Computed values

* Sr2HfSnO6 (space group P4/mmm): GGA-PBEsol mean atomic volume 13.6 Å^3/atom
* Sr2ZrTiO6 (space group Pmm2, #25), P = 8 GPa: rigid-ion Morse (force field) (remark: doubtful) mean atomic volume 12.8 Å^3/atom
* TaNbO4 (space group P2_1/c, #14): LAK mean atomic volume 12.1 Å^3/atom
* CdCrGe (space group Pnma, #62): GGA-PBE mean atomic volume 18.3 Å^3/atom
* Ge3Si3C2 (space group Pmm2, #25), +1.2% (001) biaxial strain: GGA-PBEsol mean atomic volume 15.8 Å^3/atom
* Sn3Si (space group P63mc): GGA-PBE mean atomic volume 32.2 Å^3/atom
* LaYAl2O6 (space group R32), -1% biaxial strain in the (10-10) plane: GGA-PBEsol mean atomic volume 10.3 Å^3/atom
* wurtzite CdSe, uniaxial strain ε = +2% along [0001]: PET-OMAD-S+D3(BJ) (machine-learned potential) mean atomic volume 27.4 Å^3/atom [experiment: unstrained CdSe (P63mc): volume = 28.05 Å³/atom (diffraction)]
* InCuO (space group Cmme, #67), P = 15 GPa: SevenNet-0 (machine-learned potential) (remark: doubtful: it relaxed to a cell whose proportions differ from the given one's by over 8%) mean atomic volume 13.2 Å^3/atom
* TaNb5N6 (space group C2/m, #12): GGA-PBEsol mean atomic volume 10.5 Å^3/atom
* Zr3Ag3Hg2 (space group Pmm2), at 8 GPa: PET-MAD-S 1.6 (machine-learned potential) mean atomic volume 18.7 Å^3/atom
* δ3-MoN, +0.75% (0001) biaxial strain: SevenNet-l3i5 (machine-learned potential) mean atomic volume 10.3 Å^3/atom [experiment: unstrained MoN (P63mc): volume = 10.01 Å³/atom (diffraction)]
* TiNbAlC (space group P-6m2, #187): r²SCAN mean atomic volume 14.2 Å^3/atom
* SnS2 (space group Fd-3m): LDA mean atomic volume 22.3 Å^3/atom
* rock-salt LaAs (space group Fm-3m, #225): r²SCAN mean atomic volume 29.8 Å^3/atom [experiment: volume = 29.09 Å³/atom (diffraction)]
* trigonal Te: GGA-PBEsol mean atomic volume 31.7 Å^3/atom [experiment: volume = 33.77 Å³/atom (diffraction)]
* BeSc2P2S (space group P-6m2, #187), P = 1.5 GPa: GGA-PBE mean atomic volume 20.9 Å^3/atom
* Cs2CuBiF6 (space group P4/mmm, #123): GGA-PBEsol mean atomic volume 20.0 Å^3/atom
* AsPSeTe2 (space group R3m): PBE+D3(BJ) mean atomic volume 24.3 Å^3/atom
* CsMoIn2F6 (space group Fm-3m, #225): MACE-MPA-0 (machine-learned potential) mean atomic volume 23.3 Å^3/atom
* half-Heusler MgPtSb: SevenNet-0 (machine-learned potential) mean atomic volume 21.4 Å^3/atom
* rock-salt PbSe (space group Fm-3m, #225): PET-OMAD-S (machine-learned potential) mean atomic volume 28.4 Å^3/atom [experiment: volume = 28.45 Å³/atom (120 K, diffraction)]
* CoBC (space group P-6m2, #187): GGA-PBEsol mean atomic volume 7.5 Å^3/atom
* EuO (space group Fm-3m), +0.5% uniaxial strain along [111]: GGA-PBE mean atomic volume 16.2 Å^3/atom [experiment: unstrained EuO (Fm-3m): volume = 17.01 Å³/atom (diffraction)]